Q: What does PBEsol give for TaNi2Cu (Pmmm) (on the lattice of TaPt2Cu) (remark: without LO-TO splitting)?
A: The maximum zone-center phonon frequency (no LO-TO splitting) is 154 cm^-1.

Task: estimate the PBEsol on HSE06 bands + spin-orbit coupling result for ordered Sn₀.₁₂₅Ge₀.₂₅Si₀.₆₂₅ (No. 111) (+2% [001] uniaxial strain) (remark: doubtful).
Answer: one-third of the trace of the electron mobility tensor at 300 K 3833 cm²/Vs, μ_e along the stress axis at 300 K 3124 cm²/Vs and average electron mobility perpendicular to the stress at 300 K 4188 cm²/Vs

Task: estimate the AM05 result for Au2Ni3Sn2 (R-3m).
Answer: electronic density of states near the Fermi level (within about 0.2 eV) 0.454 states/eV per atom

Q: What does PBEsol give for Cu₂GeS₂Te (No. 8)?
A: The highest Γ-point phonon frequency of the simulation cell is 368.4 cm^-1.

Task: estimate the PBEsol result for AlIr₂Mo (No. 123) (remark: without LO-TO splitting).
Answer: maximum zone-center phonon frequency (no LO-TO splitting) 372 cm^-1

Task: estimate the HSE06 result for HgTa₈ (No. 139).
Answer: cell volume per atom 18 Å³/atom

Task: estimate the PET-OMAD-S (machine-learned potential) result for WNbTa₄ (No. 38).
Answer: polycrystalline shear wave velocity 1.498 km/s and Θ_D (elastic) 195.5 K

Task: estimate the r2SCAN result for B2 ruthenium monoaluminide.
Answer: a 2.983 Å, crystal density 8.013 g/cm3, mean nearest-neighbour distance 2.583 Å and average nearest-neighbor distance around Al (CN = 8) 2.583 Å
Experiment gives RuAl (Pm-3m) a = 2.992 Å (quoted from Fleischer et al.) and a density of 7.87 g/cm³ (CsCl type (B2), theoretical density).

Q: What does r2SCAN give for Al₄Co (No. 166)?
A: The wavenumber of the lowest-lying optical phonon at the Brillouin zone centre (negative if imaginary) is 98.96 cm^-1.

Task: estimate the HSE06 result for AuSbTe (No. 15).
Answer: calculated smallest direct gap 0.799 eV

Q: What does MACE-MPA-0 (machine-learned potential) give for GaInScY (No. 216)?
A: The G_H is 19.42 GPa, the Young's modulus E in the Hill approximation is 52.84 GPa, the elastic constant C11 is 75.37 GPa, the elastic constant C12 is 57.20 GPa, the elastic constant C44 is 32.10 GPa and the ν_VRH is 0.361.

Task: estimate the HSE06 result for PdCu₃ (No. 166).
Answer: electronic density of states near the Fermi level (within about 0.2 eV) 0.255 states/eV per atom and ⟨v_F⟩ 11.09 10⁵ m/s

Task: estimate the PET-MAD-S 1.6 (machine-learned potential) result for RaAgSF (P4/nmm).
Answer: wavenumber of the lowest-lying optical phonon at the Brillouin zone centre (negative if imaginary) 39.97 cm^-1

Task: estimate the LDA result for ordered NiGa₀.₅Al₀.₅ (No. 225).
Answer: cell volume per atom 11 Å³/atom

Task: estimate the PBEsol result for MoTi₂Mg (No. 123).
Answer: electronic density of states near the Fermi level (within about 0.2 eV) 1.061 states/eV per atom, ⟨v_F⟩ 2.583 10⁵ m/s, G_H 35.24 GPa, Young's modulus E in the Hill approximation 94.22 GPa, elastic constant C11 205.0 GPa and elastic constant C12 87.20 GPa

Task: estimate the r2SCAN+D3(BJ) result for CNH6F (R3m).
Answer: calculated band gap 6.7 eV